DFT results

1. N3Cl (chlorine azide) (space group Cmc21), at 2 GPa: TASK (remark: doubtful) hole mass (harmonic mean over directions) 6.482 m_e
2. In2BaB2O7 (space group Cmcm): r²SCAN volume 14.1 Å³ per atom
3. Hg3CdZnS2Te3 (space group Pm), +0.5% biaxial strain in the (001) plane: Stillinger-Weber (force field) volume 28.8 Å³ per atom
4. Zn3Ti9CN2 (space group P-3m1): GGA-PBEsol calculated band gap 0.00 eV
5. Pb3Y (space group Pm-3m), on the lattice of CaPb3: mBEEF (remark: doubtful) density of states within about 0.2 eV of the Fermi level 0.511 states/eV per atom, mean Fermi velocity 6.437 10⁵ m/s
6. Mg2Pb3Se5 (space group R-3m): MACE-MPA-0 (machine-learned potential) volume 26.3 Å³ per atom
7. TaK2Br6 (space group Fm-3m), +2.4% uniaxial strain along [110], other dimensions held: HSE calculated band gap 0.00 eV
8. Al2GaIn3As6 (space group Cm): HSE calculated band gap 1.23 eV
9. C2H6Cd (space group P21/c): r2SCAN+D3(BJ) lattice constant a 3.823 Å, lattice constant b 7.099 Å, lattice constant c 7.549 Å, density 2.590 g/cm³, mean distance to the nearest neighbour 1.207 Å, β of the conventional cell 116.9 ° [experimental value: a = 7.483 Å (single crystal, 150 K, single-crystal X-ray diffraction, on the paper's own axes)]
10. GaAuU (space group P63/mmc): HSE formation energy -0.59 eV per atom
11. AlGa3Au2Ca2 (space group Cm): r²SCAN lattice constant a 10.33 Å, lattice constant b 4.465 Å, lattice constant c 6.804 Å, density 7.519 g/cm³, mean distance to the nearest neighbour 2.730 Å, β of the conventional cell 90.40 °
12. CuSeO3 (copper selenite) (space group P21/m), on the lattice of AgSeO3: GGA-PBEsol net magnetic moment 0.12 μB per atom [experimental value: unstrained CuSeO3 (Pnma): saturation moment per atom 0.16 μB (powder, SQUID magnetometry in 1 T)]